## KIn₂Br₃ [No. 71]
vdW-DF3-opt1 results
average volume per atom: 34.5 Å3/atom

## CaCu2Sn [P4/mmm]
PBEsol results
average volume per atom: 18.5 Å3/atom

## Hf₂H₄Se₃S [No. 8]
r²SCAN+D3(BJ)-ATM results
hole effective mass (harmonic mean over directions): 0.310 m_e

## wolframite InTaO4 [P2/c]
r2SCAN results
mass density: 8.234 g cm⁻³
average nearest-neighbor distance ⟨d_NN⟩: 1.962 Å
a-axis length: 4.842 Å
cell length b: 5.799 Å
unit cell dimension c: 5.168 Å
lattice angle β of the conventional cell: 91.32 degrees
experiment: a = 4.826, b = 5.775, c = 5.155 Å (wolframite, powder XRD, on the paper's own axes)

## TaGeSi [No. 43]
HSE03 results
average volume per atom: 15.4 Å3/atom

## BaSrH₃Br [No. 12]
r2SCAN results
remark: without LO-TO splitting
top zone-centre optical mode: 1016 1/cm

## Sc₄Se₄TeS [No. 12]
PBEsol results
formation energy: -1.64 eV per atom

## Ga6AlN7 [I-4m2]
LDA results
remark: doubtful: it includes the strain energy of another functional's geometry
formation energy: -0.94 eV per atom

## AlBN₂ [No. 31]
r2SCAN results
remark: without LO-TO splitting
top zone-centre optical mode: 997 1/cm

## HfAu₂Zn [No. 123]
PBEsol results
formation energy: -0.41 eV per atom

## K₂AgAuTe₂ [No. 187]
MACE-MPA-0 (machine-learned potential) results
G_H: 12.12 GPa
Hill Young's modulus E_H: 31.01 GPa
elastic stiffness constant C11: 70.14 GPa
elastic stiffness constant C12: 36.83 GPa
elastic stiffness constant C13: 5.80 GPa
elastic stiffness constant C33: 22.21 GPa

## RbVOBrCl₃ [No. 1]
r2SCAN results
remark: doubtful
hole effective mass (harmonic mean over directions): 2.874 m_e

## Al₂O₃ [No. 148]
r2SCAN results
average volume per atom: 8.9 Å3/atom
experiment: Al2O3 (R-3c): volume = 8.48 Å³/atom (diffraction)

## η-AuSn₄ [No. 68]
r²SCAN+D3(BJ)+SOC results
electronic density of states near the Fermi level (within about 0.2 eV): 0.402 states/eV per atom

## AuPd₄ [No. 139]
MS-B86bl results
average volume per atom: 15.3 Å3/atom

## SiC [No. 8]
TASK results
electronic density of states near the Fermi level (within about 0.2 eV): 0.133 states/eV per atom

## MgHg₂ZnTe₄ [No. 160]
HSE06 results
formation energy: -0.54 eV per atom

## MgHfRuPt [No. 216]
HSE06 results
average volume per atom: 16.1 Å3/atom

## MgLaY [No. 107], +2.25% [110]/[001] shear strain
r2SCAN results
lowest q = 0 optical phonon frequency ν_opt (minus sign if imaginary): 47.15 1/cm

## CsAlS₂ [No. 15]
GW (G₀W₀@HSE06) results
computed band gap E_g: 5.60 eV

## BaSr₂Pb₃Se₆ [No. 12]
HSE06 results
mass density: 6.247 g cm⁻³
average nearest-neighbor distance ⟨d_NN⟩: 3.086 Å
a-axis length: 7.714 Å
cell length b: 13.35 Å
unit cell dimension c: 7.710 Å
lattice angle β of the conventional cell: 109.5 degrees

## HfTi₃N₄ [No. 139]
HSE06 results
computed band gap E_g: 0.00 eV

## HfNbNiSi₃ [No. 38]
LDA results
average volume per atom: 14.8 Å3/atom

## CoAgTe₄ [No. 10], pressure: 0.5 GPa
HISS results
electronic density of states near the Fermi level (within about 0.2 eV): 0.255 states/eV per atom

## AlGa₂NAs₂ [No. 44], uniaxial [100] strain of +1.5%
GAM results
computed band gap E_g: 0.00 eV

## Ga₂PN [No. 8]
BLYP results
computed band gap E_g: 0.00 eV

## Be₂SSe [No. 122]
LDA (VWN) results
computed minimum direct band gap: 2.639 eV

## YCoGa5 [P4/mmm]
PBEsol results
resistivity ρ at 300 K: 12.9 μΩ·cm

## cubic ZnSe, uniaxial [110] strain of +1.5%
r2SCAN results
lowest q = 0 optical phonon frequency ν_opt (minus sign if imaginary): 200.6 1/cm
ε_∞ (isotropic average): 6.419
isotropically averaged refractive index n(λ → ∞): 2.534
experiment: unstrained ZnSe (F-43m): electronic permittivity = 5.7, refractive index = 2.4 (infrared)

## Sc₂Te₂Se [No. 9], +4.5% [010]/[001] shear strain
PET-OMat-S (machine-learned potential) results
strain energy E_s: 5.857 meV per atom
shearing stress: 1.453 GPa

## YIn₂AlN₄ [No. 6]
PBEsol results
hole effective mass (harmonic mean over directions): 1.521 m_e
G_H: 49.54 GPa
Hill Young's modulus E_H: 133.0 GPa
VRH Poisson's ratio: 0.342
longitudinal sound velocity v_l (polycrystalline): 6.006 km s⁻¹

## SnSi₂CGe₂ [No. 44]
rev-vdW-DF2 results
electronic density of states near the Fermi level (within about 0.2 eV): 0.215 states/eV per atom